Computed values

When IrNiPt₂Si₄ [Pm] (+1.5% biaxial strain in the (100) plane) is calculated with r2SCAN meta-GGA, the average DOS within approximately ±0.2 eV of the Fermi level is 0.236 states/eV per atom.

When Cr₂Li₂O₁₉Ti₇ [C2/m] is calculated with PBE+U, the volume per atom is 11.8 Å3/atom.

We ran DFT (PBE) on ferrite (iron) and found that its volume per atom is 11.4 Å3/atom. In the lab, it shows a volume of 11.73 Å³/atom (diffraction).

We ran SevenNet-0 (machine-learned potential) on Cu₂InO₄Sc [P2/m] (+1% biaxial strain in the (001) plane) and found that its volume per atom is 13.9 Å3/atom.

When NiRuSi₂ [Pmn2₁] is calculated with MACE-MPA-0 (machine-learned potential), the bulk modulus is 190 GPa.

We ran DFT (PBE) on a 2D slab of MoReS₈V₂ and found that its average DOS within approximately ±0.2 eV of the Fermi level is 0.383 states/eV per atom.

We ran RPBE on a 2D slab of SeTeW (remark: doubtful) and found that its CBM depth below vacuum is 3.22 eV.

When AlAuO₃ [C2/c] is calculated with HSE06@PBE, the theoretical smallest direct gap is 3.350 eV.

When MnP-type FeAs [Pnma] is calculated with MACE-MPA-0 (machine-learned potential), the volume per atom is 13.2 Å3/atom. Experiment gives it a volume of 13.81 Å³/atom (diffraction).

We ran optB86b-vdW on NbWAl6 [P4/mmm] (at 16 GPa) and found that its theoretical electronic band gap is 0.00 eV.

We ran DFT (PBEsol) on elpasolite cesium sodium lanthanum chloride and found that its volume per atom is 32.4 Å3/atom.

We ran DFT-LDA on ordered In₀.₇₅Ga₀.₂₅P [I4̄3m] and found that its E_f is 0.15 eV per atom.

When Ca2SnTeO6 [C2/m] is calculated with DFT (PBE), the conduction-band effective mass is 0.45 m_0.

We ran DFT (PBEsol) on ordered AlP₀.₃₇₅As₀.₆₂₅ [Pm] (-1.2% uniaxial strain along [001]) (remark: without LO-TO splitting) and found that its highest-frequency Γ mode without LO–TO splitting is 440 cm⁻¹.

We ran HSE06@PBE on LaBiAl2O6 [P4/mmm] and found that its theoretical electronic band gap is 4.32 eV.

We ran TPSS on ordered ReSe₁.₅Te₀.₅ [Pmn2₁] and found that its theoretical electronic band gap is 0.00 eV.

We ran DFT (PBEsol) on Al₂C₄Ta₅Ti [P3m1] and found that its average DOS within approximately ±0.4 eV of the Fermi level is 0.274 states/eV per atom.

We ran HSE06 hybrid DFT on Ba₂O₆TiZr [Pmm2] and found that its theoretical smallest direct gap is 4.272 eV.

When C54 TiSi2 [Fddd] (+3% uniaxial strain along [001]) is calculated with PET-OMAD-S (machine-learned potential), the volume per atom is 14.0 Å3/atom. When unstrained TiSi2 (Fddd) is measured, the volume is 14.14 Å³/atom (diffraction).

We ran MS2 on Al₃CoRu₂ [P3̄m1] and found that its average DOS within approximately ±0.2 eV of the Fermi level is 0.467 states/eV per atom.

We ran PET-MAD-S 1.6 (machine-learned potential) on GeN₈PbSi₃Sn [Pm] (-2% biaxial strain in the (001) plane) and found that its volume per atom is 12.3 Å3/atom.

We ran PBE+D3(BJ) on ordered Sn₀.₅Si₀.₅S₂ [P4̄m2] (remark: doubtful) and found that its harmonic average of the effective mass of holes over crystal directions is 1.087 m_0.

When Cu₇Ir [P4/mmm] (-1.5% uniaxial strain along [110]) is calculated with DFT (PBEsol), the average DOS within approximately ±0.2 eV of the Fermi level is 0.445 states/eV per atom, the total energy per atom referenced to zero strain is 1.569 meV atom⁻¹ and the uniaxial stress (tension positive) is -2.887 GPa.

When CrFeSb2 [P-3m1] is calculated with DFT (PBEsol), the volume per atom is 17.7 Å3/atom.

When In₄NP₂Sb [P4̄m2] (+4.5% shear strain between [001] and [100]) is calculated with DFT (PBEsol) (remark: doubtful), the average DOS within approximately ±0.2 eV of the Fermi level is 0.090 states/eV per atom.

When LiPb [P4/mmm] is calculated with DFT (PBEsol), the average DOS within approximately ±0.2 eV of the Fermi level is 0.345 states/eV per atom, the Fermi velocity averaged over the Fermi surface is 13.36 10⁵ m/s, the GH is 14.73 GPa, the Hill-averaged Young's modulus is 38.93 GPa, the second-order elastic constant C44 is 17.32 GPa and the Poisson's ratio (Hill) is 0.321.

We ran DFT-LDA on GeSnO2 [P21/m] and found that its theoretical electronic band gap is 0.49 eV.

When Sr2NbTiO6 [P4/mmm] (-1% uniaxial strain along [001]) is calculated with DFT (PBE), the a is 4.012 Å, the unit cell dimension c is 7.930 Å, the ρ is 5.361 g cm⁻³, the average distance from each atom to its closest neighbor is 2.139 Å, the shortest center-to-vertex distance in the Ti coordination polyhedron is 1.969 Å and the first-shell Ti bond distance (max.) is 2.006 Å.

When C₃Hf₂NZr₂ [R3̄m] (-3.6% biaxial strain in the (0001) plane) is calculated with DFT (PBEsol), the theoretical electronic band gap is 0.00 eV.

When AlGa₂InP₄ [Cm] (+2% biaxial strain in the (010) plane, other dimensions held) is calculated with HSE06@PBE, the theoretical electronic band gap is 1.83 eV.

When GeSi₃WZr [Amm2] is calculated with PET-OMAD-S (machine-learned potential), the E_f is -0.36 eV per atom.

We ran DFT (PBEsol) on PdZn₃ [P6̄m2] and found that its ρ is 8.872 g cm⁻³, its average distance from each atom to its closest neighbor is 2.623 Å, its a is 2.795 Å, its unit cell dimension c is 8.373 Å and its mean Zn-site bond distance (CN = 12) is 2.725 Å.